First-principles data

TaNbN<sub>2</sub> in Pmm2, No. 25, substitutional phosphorus on the nitrogen site (P<sub>N</sub>) (next to 4 Nb and 2 Ta), 1 in 16 / PBEsol (remark: doubtful: the average over energy may be far from the value at the Fermi level itself, and can even change the other way) / N(E) within ~0.4 eV of E<sub>F</sub> 0.102 states/eV per atom
Mo<sub>4</sub>S<sub>3</sub>Se<sub>4</sub>Te in Pm, No. 6, neutral sulfur vacancy (V<sub>S</sub>) (site 3 of 3), 24-atom cell / r2SCAN+D3(BJ) / mean outward NN displacement Δr around the defect -0.027 Å / largest host-atom relaxation distance 0.081 Å
In<sub>6</sub>Te<sub>5</sub>S, nanosheet / PBEsol (remark: doubtful) / ionization potential 5.59 eV
CoNiAl<sub>2</sub>(110) slab in P4/mmm, No. 123, 10.2 Å film / LDA (remark: doubtful) / E<sub>vac</sub> − E<sub>F</sub> 5.02 eV
TaNi2 in I4/mmm, (110) surface, 9.0 Å film / PBE / surface energy γ 2.11 J/m2
Sr<sub>2</sub>TiRuO<sub>6</sub> in I4/m, No. 87, substitutional fluorine on the oxygen site (F<sub>O</sub>) (6-fold site), 16.7% F / LDA / M<sub>tot</sub> per cell 0.001 Bohr magnetons / maximum local spin moment 0.000 Bohr magnetons
H<sub>4</sub>MnO<sub>2</sub>Cl<sub>2</sub> in C2/m, No. 12 / LDA / maximum local spin moment 4.101 Bohr magnetons
MgLiBi(110) slab in F-43m, No. 216, 11.4 Å film / r2SCAN / E<sub>vac</sub> − E<sub>F</sub> 3.10 eV
Ni<sub>2</sub>Cu<sub>2</sub>Al<sub>3</sub>(001) slab in C2/m, No. 12, 17.6 Å film / LDA / N(E) within ~0.2 eV of E<sub>F</sub> 0.390 states/eV per atom
VSn<sub>2</sub>S<sub>3</sub>Se<sub>3</sub> in Cm, No. 8, nanosheet, 1 layer / PBE+D3(BJ) / E<sub>vac</sub> − E<sub>F</sub> 5.62 eV
Rh<sub>3</sub>Se<sub>8</sub> in R-3, No. 148 / PBE / theoretical bandgap 0.00 eV
HfSTe in P3m1 / PBE+D3(BJ) / a-axis length 3.736 Å / cell length c 6.241 Å / volumetric mass density 7.443 g/cm³ / mean distance to the closest neighbouring atom 2.647 Å / average distance d<sub>avg</sub> from Te to the 3 nearest atoms 2.881 Å
Ru<sub>3</sub>Co<sub>4</sub>(100) slab in C2/m, No. 12, 8.2 Å film / r2SCAN (remark: doubtful: it includes the strain energy of another functional's geometry) / surface energy γ 2.89 J/m2
Zn<sub>3</sub>STe<sub>2</sub> in Cm, No. 8 / Stillinger-Weber (force field) / V/N 25.5 Å³ per atom
Sr<sub>2</sub>HfTiO<sub>6</sub>(100) slab in I4/m, No. 87, 5.6 Å film / PBEsol / electron affinity 1.81 eV
NaYS<sub>2</sub> in R-3m, No. 166 / PET-OMAD-S (machine-learned potential) / V/N 22.1 Å³ per atom; vs expt.: volume 22.49 Å³/atom (302 K, diffraction)
GeSi<sub>7</sub> in P-4m2, No. 115, neutral germanium-on-silicon antisite defect (Ge<sub>Si</sub>) (site 2 of 4), under -3% of biaxial strain in the (001) plane, 32-atom cell / PBE0@PBE / theoretical max. energy gap near E<sub>F</sub> 1.383 eV / theoretical highest occupied to lowest unoccupied eigenvalue gap 1.383 eV
KAgGeF<sub>6</sub> in F-43m, No. 216, substitutional antimony on the germanium site (Sb<sub>Ge</sub>), 1 in 4 / PBE (remark: doubtful) / substitutional energy 1.57 eV
TiNb<sub>2</sub>TaC<sub>4</sub> in P2/m, No. 10, neutral titanium vacancy (V<sub>Ti</sub>), 32-atom cell, from the pure elements / r2SCAN+D3(BJ)-ATM+SOC (remark: doubtful: it includes the strain energy of another functional's geometry) / E<sub>form</sub> 5.93 eV
Na2TaNbO6 in R3 / MACE-MPA-0 (machine-learned potential) / V/N 12.4 Å³ per atom
alpha-cristobalite SiO2 in P41212, (001) surface, 12.4 Å film / LDA (remark: doubtful: it includes the strain energy of another functional's geometry) / surface energy γ 2.14 J/m2; vs expt.: SiO2 (amorphous): mean surface energy 0.26 J/m² (296 K, total surface energy (enthalpy), heat of solution)
HgZn<sub>3</sub>S<sub>4</sub> in P3m1, No. 156 / PET-OMAD-S (machine-learned potential) / V/N 20.6 Å³ per atom
Pt2GeCO2 in Pc / PBE (remark: doubtful: it includes the strain energy of another functional's geometry) / E<sub>form</sub> -0.33 eV atom⁻¹
t-HfO<sub>2</sub> / r2SCAN / theoretical bandgap 5.17 eV; vs expt.: HfO2 (phase not stated): band gap 5.5 eV